At the LDA level, CF5NS2 (P-1) shows a computed band gap of 3.32 eV. According to HSE06, Mo6IrRh (Pm-3) has an electronic density of states near the Fermi level (within about 0.2 eV) of 0.800 states/eV per atom. At the HSE06 level, Ga3PBi2 (P4/mmm) shows a lowest ω_opt(Γ) (< 0 if imaginary) of -47.82 cm-1. According to r2SCAN, AgNi2IO6 (R3) (remark: not the ground state) has a V/N of 11.5 A^3/atom. According to SCAN+rVV10, Ag3HfF7 (Cm) (remark: doubtful) has a direction-averaged hole mass mh (harmonic mean) of 6.282 m_e. At the r2SCAN level, Pd2Pt13 (P-1) shows an enthalpy of formation of -0.01 eV/atom. According to r2SCAN, CuTiO3 (copper titanate) (P-1) (remark: doubtful) has a direction-averaged hole mass mh (harmonic mean) of 1.974 m_e. According to MACE-MPA-0 (machine-learned potential), AuAlO2 (Pna21) (remark: without LO-TO splitting) has a top zone-centre optical mode of 784 cm-1. According to EAM (force field), CuMo7 (P4/mmm) has a V/N of 15.4 A^3/atom. Experiment gives unstrained MgTe (P63mc) a volume of 33.00 Å³/atom (diffraction). According to BLYP, MgTe (magnesium telluride) (F-43m) (biaxially strained by +1% in the (110) plane) has a V/N of 36.6 A^3/atom. According to r2SCAN, CuGe4 (P3121) has a V/N of 18.0 A^3/atom. According to MVS, Ti3Ir2Cu (P-3m1) has an electronic density of states near the Fermi level (within about 0.2 eV) of 0.551 states/eV per atom. According to HSE06+D3, C2H2N2O (Pnma) (at a pressure of 4 GPa) has a computed band gap of 5.13 eV. At the AM05 level, Hf6NiGa2 (P-62m) shows a V/N of 18.6 A^3/atom. According to r2SCAN, Fe5PdPt6 (Immm) has a V/N of 14.2 A^3/atom. According to OFR2, Hf4GaC3 (P63/mmc) has an electronic density of states near the Fermi level (within about 0.4 eV) of 0.206 states/eV per atom. According to HSE06, NbS (niobium monosulfide) (P-6m2) (biaxially strained by +1% in the (10-10) plane) has a computed band gap of 0.00 eV. In the lab, Xe (solid) shows a band gap of 9.3 eV (at normal density). At the vdW-DF3-opt2 level, Xe (xenon) (Im-3m) shows a computed band gap of 5.94 eV. According to r2SCAN, Ta2CoIrGe2 (Pmc21) (biaxially strained by +1.2% in the (100) plane) has an a-axis lattice constant of 3.739 Å, a b-axis length of 7.364 Å, a unit-cell parameter c of 6.458 Å, a ρ of 14.16 g/cm³, an average distance from each atom to its closest neighbor of 2.477 Å and a shortest Ta nearest-neighbour distance of 2.648 Å. At the r2SCAN level, CrFe2Al (F-43m) shows an enthalpy of formation of 0.03 eV/atom. At the r2SCAN level, Hf2MoAs6 (C222) (on the lattice of Nb2MoAs6) shows an electronic density of states near the Fermi level (within about 0.2 eV) of 0.617 states/eV per atom. At the PBEsol level, Li2Ba7Sn2P12O40 (P-1) shows a shear modulus (VRH average) of 18.29 GPa, a VRH Young's modulus of 45.70 GPa, a νH of 0.249, a longitudinal wave velocity of the polycrystalline aggregate of 3.672 km s⁻¹ and a polycrystalline transverse sound velocity of 2.122 km s⁻¹. According to HSE06, Ba3Au2Zn2P4 (P-3m1) (at a pressure of 6 GPa) has an electronic density of states near the Fermi level (within about 0.4 eV) of 0.098 states/eV per atom. According to HSE12, C6F4I2 (P21/c) (at 1 GPa) has a computed band gap of 4.40 eV.